Simulation summary

1. IrS2 (space group Pa-3): HSE06 hybrid DFT calculated energy band gap 0.0 eV [measured: IrS2 (Pnma): optical gap = 0.9 eV (300 K, direct)]
2. CI3F3Ge (space group C2/m, #12): vdW-DF-cx calculated direct band gap 2.191 eV
3. AlIn3P4 (space group R-3m, #166), uniaxial strain ∥ [0001]: +3%, transverse dimensions constant: GGA-PBEsol strain energy E_s 6.386 meV per atom, uniaxial stress (tension positive) 3.629 GPa
4. Na2ScBiSe2S2 (space group P2/m): CAM-B3LYP calculated energy band gap 5.0 eV
5. high-temperature hexagonal barium aluminum oxide, -1.2% [0001] uniaxial strain: B3PW91 calculated energy band gap 5.9 eV [measured: unstrained BaAl2O4 (P63): band gap = 5.8 eV (approximate)]
6. NiCaO3 (space group Pm-3m, #221): r2SCAN meta-GGA ρ_calc 4.755 g/cm3, avg. NN distance r_NN 2.011 Å, a-axis length 3.715 Å, ⟨d_NN⟩ (Ca site, 12-fold coordination) 2.627 Å
7. GaInCu2Pt4 (space group I4/mmm, #139): GGA-PBEsol (remark: doubtful: two programs disagree under PBEsol) 193 nm refractive index 1.746
8. AuSr8N4 (space group R-3m, #166): optPBE-vdW (remark: doubtful: it includes the strain energy of another functional's geometry) formation energy from the elements -0.7 eV/atom
9. InCs2H5 (space group P4/mmm, #123): r2SCAN meta-GGA Debye temperature from elastic constants 212.0 K
10. Ni8Fe3Mn (space group Fmmm, #69), +3% shear, axes [001] and [010]: MACE-MPA-0 (machine-learned potential) strain energy E_s 4.222 meV per atom, σ_shear 3.998 GPa
11. orthorhombic mercury monoxide, +1.5% [100] uniaxial strain: r2SCAN+D3(BJ) a-axis length 6.787 Å, b lattice parameter 5.464 Å, c-axis lattice parameter 3.503 Å, ρ_calc 11.07 g/cm3, avg. NN distance r_NN 2.059 Å, shortest O nearest-neighbour distance 2.059 Å [measured: HgO (Pnma): a = 6.612, b = 5.52, c = 3.521 Å (on the paper's own axes); unstrained HgO (montroydite, Pnma): density = 11.1 g/cm³]
12. C6H2F4 (space group P21/c), at 8 GPa: r2SCAN+D3(BJ) average volume per atom 8 Å^3/atom [measured: C6H2F4 (P21/c) at ambient pressure: volume = 11.81 Å³/atom (173 K, diffraction)]
13. AsFCl2 (space group Cm, #8), external pressure of 1 GPa: rev-vdW-DF2 a-axis length 5.878 Å, b lattice parameter 10.41 Å, c-axis lattice parameter 4.074 Å, ρ_calc 2.938 g/cm3, avg. NN distance r_NN 2.036 Å, shortest Cl nearest-neighbour distance 2.246 Å
14. Al4In2P3Sb3 (space group P-4m2, #115): GGA-PBEsol formation energy from the elements -0.2 eV/atom
15. fcc krypton: mTASK electron effective mass m* 0.49 m_e [measured: electron mass = 0.5 m_e (solid, from Wannier series of methyl iodide impurity, impurity absorption spectra)]
16. Mn2SiGe (space group P21, #4): r2SCAN meta-GGA density of states within about 0.2 eV of the Fermi energy 0.363 states/eV per atom, near-E_F spin polarization -28.14 %, maximum local spin moment 2.446 μB
17. In4CdPd (space group P4/mmm, #123): GGA-PBEsol (remark: without LO-TO splitting) ω_max(Γ) 163 1/cm
18. lead(II) metasilicate (PbSiO3) (space group Pmmn, #59): SCAN (remark: doubtful) hole eff. mass (directional harmonic avg.) 1.692 m_e
19. SrO2 (space group I4/mmm), -2% uniaxial strain along [100]: r2SCAN+SOC average volume per atom 14 Å^3/atom [measured: unstrained SrO2 (I4/mmm): volume = 13.76 Å³/atom (diffraction)]
20. pyrite-type SnO2 (space group Pa-3): r2SCAN meta-GGA average volume per atom 11 Å^3/atom [measured: SnO2 (P42/mnm): volume = 11.91 Å³/atom (diffraction)]
21. ZnPt3La2Sb4 (space group P-4m2, #115): GGA-PBEsol average volume per atom 23 Å^3/atom
22. Pd2YGe2 (space group I4/mmm, #139): HSE06 hybrid DFT calculated energy band gap 0.0 eV
23. Ga2MgSe2S2 (space group C2, #5), constrained to the MgAl2Se2S2 lattice: mTASK (remark: doubtful) hole eff. mass (directional harmonic avg.) 0.752 m_e
24. corundum-type In2O3 (space group R-3c), +6.75% shear strain between [1-100] and [11-20]: HSE06 hybrid DFT calculated direct band gap 2.665 eV, strain energy E_s 13.26 meV per atom, σ_shear 4.911 GPa [measured: unstrained In2O3 (bixbyite, Ia-3): band gap = 2.9 eV (direct)]